DFT results

ordered Si$_{0.375}$Ge$_{0.625}$ (P$\bar{4}$3m, no. 215) by PET-OMat-S (machine-learned potential) -> arithmetic mean of the Voigt and Reuss shear moduli 50.65 GPa, Young's modulus (Voigt–Reuss–Hill average) 122.0 GPa, C11 118.5 GPa, C12 43.85 GPa, C44 62.14 GPa, polycrystalline Poisson's ratio ν (Hill average) 0.204
ordered Si$_{0.5}$Ge$_{0.25}$Sn$_{0.25}$ (P3m1, no. 156), (11$\bar{2}$0) face, 10.3-Å-thick slab passivated with hydrogen by PBE -> calculated minimum direct energy gap 1.324 eV
ScInSi$_2$O$_7$ (C2, no. 5), neutral silicon monovacancy (V$_{\mathrm{Si}}$), pure-element reservoirs, 33-atom supercell by MACE-MPA-0 (machine-learned potential) -> formation enthalpy 14.09 eV
1T-TiSe$_2$, niobium at the titanium position (Nb$_{\mathrm{Ti}}$), 1-in-9 doping, with -3.6% equibiaxial strain parallel to (0001) by optB88-vdW (remark: doubtful: it includes the strain energy of another functional's geometry) -> energy of substitution 0.99 eV
InGaMgO4 (R3m), neutral Mg vacancy, 28-atom cell by PBE -> cell spin magnetic moment 2 Bohr magnetons, largest single-site spin moment (m$_{max}$) 0.382 Bohr magnetons
GaAs (Cmc21), neutral As vacancy, under +1% of biaxial strain in the (10-10) plane, 32-atom cell by HSE06 -> calculated ε(lowest unoccupied) − ε(highest occupied) 0.000 eV
PdPtS$_2$ (Pmm2, no. 25), (110) face, 15.1 Å thick layer by PBEsol -> calculated minimum direct energy gap 0.163 eV
ordered Bi$_2$S$_{1.5}$Te$_{1.5}$ (Cm, no. 8) by HSEsol -> calculated minimum direct energy gap 0.740 eV [lab value: Bi2S1.5Te1.5 (alloy, R-3m): band gap = 0.2 eV (ARPES at 10-80 K)]
cubic InN, (110) face, 3.6 Å thick layer by HSE06 -> ionization energy 6.04 eV
In$_3$P$_2$As (P$\bar{3}$m1, no. 164), selenium at the phosphorus position (Se$_{\mathrm{P}}$), on 1 of 8 sublattice sites by PBEsol -> energy of substitution -1.03 eV
AuCuSn$_2$ (P$\bar{3}$m1, no. 164), (11$\bar{2}$0) face, 4.2 Å thick layer by RPBE -> work function φ 4.20 eV
SnGeSi4 (Imm2), (010) surface, 8.0 Å film, hydrogen-capped by LDA -> EA 3.54 eV